Computed values

* zinc-blende ZnS in F-43m: DFT-HSE06 theoretical direct band gap 3.483 eV; vs lab value: band gap = 3.54 eV (zincblende, 300 K, direct)
* polar orthorhombic zirconia: DFT-PBEsol cell length a 5.257 angstrom, unit-cell edge length b 5.050 angstrom, cell parameter along the c axis 5.070 angstrom; vs lab value: a = 5.26, b = 5.068, c = 5.077 Å (diffraction, on the paper's own axes)
* fcc nickel, neutral nickel interstitial, relative to the pure elements, supercell of 27 atoms: PET-OMat-S (machine-learned potential) energy of formation 5.66 eV
* YTiGe in P4/nmm, neutral missing yttrium atom, relative to the pure elements, supercell of 24 atoms: MACE-MPA-0 (machine-learned potential) energy of formation 2.79 eV
* Si₄C in R3m: DFT (LDA) average DOS within approximately ±0.2 eV of the Fermi level 0.111 states/eV per atom
* cubic zirconium oxysulfide, (001) face, t_film = 11.4 Å: DFT-PBEsol average nearest-neighbor distance 2.177 angstrom, slab thickness d between the centres of the outermost atoms 9.783 angstrom, shortest interatomic distance d_min 1.897 angstrom
* NaBiS2 in R-3m, neutral S-on-Bi antisite, 28-atom cell: DFT (LDA) total magnetic moment per cell 0.988 μ_B, largest local magnetic moment (spin contribution) 0.375 μ_B
* silver copper sulfide in Cmcm, (010) face, t_film = 13.7 Å: LAK VBM depth below vacuum 4.89 eV
* CoWP in Pnma, (010) surface, 5.6 Å film: DFT-PBE average nearest-neighbor distance 2.278 angstrom, slab thickness d between the centres of the outermost atoms 4.205 angstrom, shortest interatomic distance d_min 2.189 angstrom
* YFeCoB₂ in I4̄m2: DFT-PBEsol theoretical energy band gap 0.00 eV
* HfSSe in C2/m, 2D sheet, number of layers: 2: PBE+D3(BJ) harmonic mean of the directional hole effective masses 0.180 m_e
* CdGeI₄ in Pm, 2D sheet, number of layers: 3: r2SCAN+rVV10 VBM depth below vacuum 6.05 eV
* Fe2CoPd in P4/mmm, (110) surface, 5.8 Å film: DFT-PBE surface energy 1.96 J/m2
* K3NaTe2O8 in P-3m1: HSE03 theoretical energy band gap 4.15 eV
* Ru₂Al₃ in I4/mmm, (001) face, t_film = 21.4 Å: DFT-PBE (remark: doubtful) average DOS within approximately ±0.2 eV of the Fermi level 0.227 states/eV per atom
* D03 Mg₃La, substitutional zirconium on the lanthanum site, 1 out of 8: DFT-PBEsol cell length a 7.373 angstrom, average bond length at the dopant site (8 nearest neighbors) 3.051 angstrom, per-atom volume change ΔV/V_0 -2.129 %